monoclinic Al2Ag2Mg (space group No. 12), at 1.5 GPa by EAM (force field) (remark: doubtful: it relaxed to a cell whose proportions differ from the given one's by over 8%) => lowest optical phonon at the zone centre (negative if imaginary) 29.76 cm⁻¹
tetragonal AlGa2PSb2 (space group No. 119) by DFT-LDA => lowest optical phonon at the zone centre (negative if imaginary) 61.51 cm⁻¹
tetragonal Mg2PbGeBi4 (space group No. 82) by r2SCAN meta-GGA => lowest optical phonon at the zone centre (negative if imaginary) 22.51 cm⁻¹
cubic CdMgRb2F6 (space group No. 225), +2.25% biaxial strain in the (001) plane by DFT (PBEsol) => lowest optical phonon at the zone centre (negative if imaginary) 60.93 cm⁻¹, mean electronic relative permittivity 2.331, long-wavelength refractive index (mean over directions) 1.527, birefringence (extraordinary less ordinary index) -0.002
tetragonal MnCuGdGe2 (space group No. 119), -3.6% biaxial strain in the (100) plane by DFT (PBEsol) => lowest optical phonon at the zone centre (negative if imaginary) 102.3 cm⁻¹
2H-WSe2 (space group P63/mmc), -1.5% uniaxial strain along [11-20] by r2SCAN+D3(BJ) => lowest optical phonon at the zone centre (negative if imaginary) 22.54 cm⁻¹, mean lattice thermal conductivity at 300 K 40.59 W/(m K), lattice thermal conductivity across the c axis at 300 K 59.61 W/(m K), lattice thermal conductivity along the c axis at 300 K 2.553 W/(m K), mean lattice thermal conductivity at 300 K with a single isotope of each element 43.97 W/(m K) [experimental value: unstrained WSe2 (P63/mmc): thermal conductivity = 40 W/(m K) (in the basal plane, 295 K, time-domain thermoreflectance), thermal conductivity = 2 W/(m K) (along c, bulk)]
tetragonal Zn2AgMgSe4 (space group No. 121) by HSE06 hybrid DFT => lowest optical phonon at the zone centre (negative if imaginary) 53.47 cm⁻¹
hexagonal BiSeI (bismuth selenide iodide) (space group No. 186) by PET-OMAD-S+D3(BJ) (machine-learned potential) => lowest optical phonon at the zone centre (negative if imaginary) 23.43 cm⁻¹
monoclinic CdLi2SiSe2STe (space group No. 8), +2.4% biaxial strain in the (001) plane by DFT (PBEsol) => lowest optical phonon at the zone centre (negative if imaginary) 50.59 cm⁻¹, mean electronic relative permittivity 6.335, long-wavelength refractive index (mean over directions) 2.517
double perovskite Ba2LiO6I by r2SCAN meta-GGA => lowest optical phonon at the zone centre (negative if imaginary) 118.7 cm⁻¹
hexagonal BiNaK2 (space group No. 194), -3% biaxial strain in the (0001) plane, other dimensions held by HSE06 hybrid DFT => lowest optical phonon at the zone centre (negative if imaginary) 33.45 cm⁻¹
trigonal BiSrAsO6 (space group No. 149) by PET-OMAD-S (machine-learned potential) => lowest optical phonon at the zone centre (negative if imaginary) 108.7 cm⁻¹
monoclinic Cd2Cu2Ba2S5 (space group No. 12), +2% uniaxial strain along [001], other dimensions held by DFT (PBEsol) => lowest optical phonon at the zone centre (negative if imaginary) 34.02 cm⁻¹
cubic zinc dioxide, -0.5% biaxial strain in the (110) plane by DFT (PBEsol) => lowest optical phonon at the zone centre (negative if imaginary) 126.4 cm⁻¹, mean electronic relative permittivity 4.236, long-wavelength refractive index (mean over directions) 2.058
tetragonal Cu2Rh4Zr5Hf (space group No. 107), +4.5% biaxial strain in the (110) plane by PET-OMat-S (machine-learned potential) => lowest optical phonon at the zone centre (negative if imaginary) 25.42 cm⁻¹
Li2MgSnS4 (space group P2/m), on the lattice of Li2MgSnSe4 by PET-OMat-S (machine-learned potential) => lowest optical phonon at the zone centre (negative if imaginary) -95.72 cm⁻¹
CdI2-type titanium(IV) telluride, +1.5% shear strain between [1-100] and [11-20] by HSE06+D3(BJ) => lowest optical phonon at the zone centre (negative if imaginary) 112.9 cm⁻¹
monoclinic In2NiAgAu2 (space group No. 5), +1% biaxial strain in the (010) plane by PET-OMat-S (machine-learned potential) => lowest optical phonon at the zone centre (negative if imaginary) 29.72 cm⁻¹
Ga2TeS (space group P-3m1), +4.5% shear strain between [1-100] and [0001] by rVV10 => lowest optical phonon at the zone centre (negative if imaginary) 14.53 cm⁻¹
tetragonal PtNiRh4La2B2 (space group No. 139) by r2SCAN meta-GGA => lowest optical phonon at the zone centre (negative if imaginary) 41.42 cm⁻¹
tetragonal Ga2ZrSi (space group No. 123) by DFT (PBEsol) (remark: doubtful) => lowest optical phonon at the zone centre (negative if imaginary) -132.5 cm⁻¹
orthorhombic Zn2Cd2S3Se (space group No. 35), +3.6% uniaxial strain along [010], other dimensions held by DFT (PBEsol) => lowest optical phonon at the zone centre (negative if imaginary) 54.86 cm⁻¹
cubic PdMoZr2 (space group No. 225) by DFT-LDA => lowest optical phonon at the zone centre (negative if imaginary) 161.9 cm⁻¹
monoclinic InSbSeTe2 (space group No. 12) by PET-MAD-S 1.6+D3(BJ) (machine-learned potential) => lowest optical phonon at the zone centre (negative if imaginary) 41.51 cm⁻¹